{"formula": "hcp Mg", "xc": "revTPSS", "elastic modulus C33 [GPa]": 67.9, "elastic modulus C44 [GPa]": 19.4, "elastic modulus C66 [GPa]": 18.9, "experimental value": "C33 = 61 GPa (hexagonal, single crystal, 298 K, adiabatic), C44 = 16.4 GPa (experimental value quoted from the AIP Handbook), C66 = 16.9 GPa (hexagonal, single crystal, 298 K)"}
{"formula": "NaInO₂", "sg": "R-3m", "case": "at the r²SCAN equilibrium geometry", "xc": "HSE", "calculated smallest direct band-gap energy Eg,dir [eV]": 3.67, "experimental value": "band gap = 3.9 eV (rhombohedral delafossite, powder, diffuse reflectance spectroscopy)"}